Calculated properties

1. lithium disilicate [P2/c, no. 13]: PBEsol, at 300 K with vibrations volume at 300 K with vibrations by PBEsol 11.89 Å³ per atom [experiment: Li2Si2O5 (Ccc2): volume 11.23 Å³/atom (293 K, diffraction)]
2. Ca1 N1 O4 Y1 [Cmm2, no. 35]: PBEsol, at 300 K with vibrations volume at 300 K with vibrations by PBEsol 14.76 Å³ per atom
3. Ru1 Sn2 Zr6 [P-62m, no. 189]: PBEsol, at 300 K with vibrations volume at 300 K with vibrations by PBEsol 21.35 Å³ per atom
4. Ba1 Be3 O4 [P-62c, no. 190]: PBEsol, at 300 K with vibrations volume at 300 K with vibrations by PBEsol 10.85 Å³ per atom
5. Cs2 Nb3 S6 Tc3 [Pm, no. 6]: PBEsol, at 300 K with vibrations volume at 300 K with vibrations by PBEsol 24.06 Å³ per atom
6. KRh2GeP [Pnma]: PBEsol, at 300 K with vibrations volume at 300 K with vibrations by PBEsol 20.74 Å³ per atom
7. rock salt tin(II) telluride [Fm-3m, no. 225]: PBEsol, at 300 K with vibrations volume at 300 K with vibrations by PBEsol 31.60 Å³ per atom [experiment: volume 31.45 Å³/atom (diffraction)]
8. PbSb2O6-type strontium metaantimonate: PBEsol, at 300 K with vibrations volume at 300 K with vibrations by PBEsol 14.65 Å³ per atom [experiment: volume 14.35 Å³/atom (294 K, diffraction)]
9. Ba2 Cl1 F3 [P4/nmm, no. 129]: PBEsol, at 300 K with vibrations volume at 300 K with vibrations by PBEsol 21.34 Å³ per atom
10. Re2Co21B6 [Fm-3m]: PBEsol, at 300 K with vibrations volume at 300 K with vibrations by PBEsol 9.53 Å³ per atom [experiment: volume 10.02 Å³/atom (diffraction)]